Formula  Space group  System  lab value  Theory  Remark  Result
WMo  Cmmm  -  -  rev-vdW-DF2  -  D(E) averaged from about 0.2 eV below to about 0.2 eV above E_F 0.541 states/eV per atom
WVSe2Te2  -  ultrathin sheet  -  PW91  -  D(E) averaged from about 0.2 eV below to about 0.2 eV above E_F 0.490 states/eV per atom
Ba2Mn2Sb2O  P63/mmc  +2% isotropic strain within the (0001) plane  -  DFT-HSE06  -  highest spin magnetic moment among all atomic sites 4.430 μB
BaFe2HfO6  P4/mmm  on the lattice of BaAl2HfO6  -  DFT-PBEsol  -  average distance from each atom to its closest neighbor 2.002 Å; average Fe-site bond length (6 nearest neighbors) 1.886 Å
T′-La2PdO4  -  -  volume = 14.82 Å³/atom (diffraction)  DFT-PBEsol  -  volume 14.5 Å^3/atom
RbBH8O7  P-1  -  -  HSE06@PBE  -  computed lowest direct bandgap 6.180 eV
HfSnS4  -  ultrathin sheet  -  rVV10  -  ionization potential 6.71 eV
EuPt2S3  P41212  -  -  PBE+U  -  formation energy per atom -1.16 eV atom⁻¹
PbSi5N8  F-43m  -  -  revPBE  -  harmonic average of the effective mass of holes over crystal directions 0.969 mₑ
B3 TiC  -  -  -  WC  -  effective mass of electrons 0.50 mₑ
MoReS4  -  sheet, +1.6% biaxial strain in its plane  -  DFT-PBE  -  average distance from each atom to its closest neighbor 2.397 Å; vertical distance between the top and bottom atoms 3.177 Å; d_min(Mo–first shell) 2.405 Å; largest Mo–ligand distance in the first coordination shell 2.472 Å
Ge3Si3N8  P-6  -  -  PET-OMat-S (machine-learned potential)  -  volume 11.6 Å^3/atom
ZrTi5  P-6m2  +3% uniaxial strain along [11-20]  -  PET-MAD-S 1.6 (machine-learned potential)  -  volume 18.6 Å^3/atom
LiBr  I4/mmm  -  -  DFT (LDA)  -  min. optical phonon freq. at Γ (imag. as negative) 65.47 cm-1
TiRuO3  R3c  -  -  GLLB-SC  -  harmonic average of the effective mass of holes over crystal directions 1.363 mₑ
FeGe2  Fmmm  -1% isotropic strain within the (110) plane  unstrained FeGe2 (tetragonal Al2Cu type, I4/mcm): ordered moment = 1.2 μB (for Fe)  DFT-PBE  doubtful: the run may have ended in a false, metastable or unconverged electronic or spin state  D(E) averaged from about 0.4 eV below to about 0.4 eV above E_F 0.443 states/eV per atom; highest spin magnetic moment among all atomic sites 1.279 μB